Hf₄NbC₃N₂ (Imm2), (010) facet, d_slab = 4.5 Å; GGA-PBEsol; work function 2.78 eV
TaN, (10-10) film, about 8 Å thick, with Zr for the outermost Ta; r²SCAN; work function 3.71 eV
rutile WO₂, (100) facet, d_slab = 10.0 Å; GGA-PBEsol; work function 6.03 eV; vs measured: WO2 (P21/c): work function 4.95 eV
MoB₄ (Immm), (110) facet, d_slab = 12.6 Å; GGA-PBE; work function 5.04 eV
IrPtSi₂ (P2₁/m), (010) facet, d_slab = 3.6 Å; PW91; work function 4.76 eV
VOCl, atomically thin sheet; LDA; work function 5.12 eV
Ti₂CO (R3̄m), (112̄0) facet, d_slab = 7.5 Å; RPBE; work function 2.70 eV
ScBN2 (C2/m), (001) surface, 14.6 Å film; GGA-PBEsol; work function 4.42 eV
hexagonal graphite (C), atomically thin sheet, 3L; r²SCAN+rVV10 (remark: doubtful); work function 4.34 eV; vs measured: C (graphene, P63/mmc): work function 4.39 eV (monolayer, threshold X-PEEM)
MgSi (P1̄), (010) facet, d_slab = 5.8 Å; GGA-PBEsol; work function 3.29 eV
L11 CoPt, (112̄0) facet, d_slab = 8.0 Å; LDA; work function 5.04 eV
Si-II, (001) facet, d_slab = 10.5 Å; GGA-PBEsol; work function 4.40 eV; vs measured: Si (Fd-3m): work function 4.8 eV (single crystal, (001) face, clean 2x1 reconstructed surface, doping below 1e18 cm-3, photoemission yield spectroscopy)
TiC (P63/mmc), (10-10) surface, 9.3 Å film; vdW-DF-cx; work function 3.46 eV; vs measured: TiC (Fm-3m): work function 3.5 eV
Fe₂CoPd (P4/mmm), (110) facet, d_slab = 5.7 Å; GGA-PBEsol; work function 4.87 eV
MnSe (Fm3̄m), (001) facet, d_slab = 10.2 Å; LDA; work function 4.34 eV
InSb, (010) slab, approx. thickness 9 Å, As instead of the outermost Sb; LDA; work function 4.63 eV
C14 Laves phase TaCo₂, (101̄0) facet, d_slab = 12.4 Å; r²SCAN+rVV10 (remark: doubtful); work function 4.43 eV
TaNbCN (Cm), (010) surface, 9.0 Å film; GGA-PBE; work function 4.16 eV
TiSnSe (P3m1), (112̄0) facet, d_slab = 8.4 Å; r²SCAN; work function 4.49 eV
TaSn₂S₅Se, v_Se× in a sheet, supercell of 36 atoms; GGA-PBEsol; work function 5.62 eV
HfSSe, v_S× in a sheet, supercell of 36 atoms; LDA (remark: doubtful); work function 5.04 eV
LiNiO₆I (P312), (112̄0) facet, d_slab = 7.5 Å; vdW-DF2; work function 7.27 eV
TaGa₂Al, (100) slab, approx. thickness 8 Å, In instead of the outermost Al; GGA-PBEsol; work function 4.46 eV
WMoSi4 (P4/mmm), (110) surface, 4.5 Å film; r²SCAN; work function 4.40 eV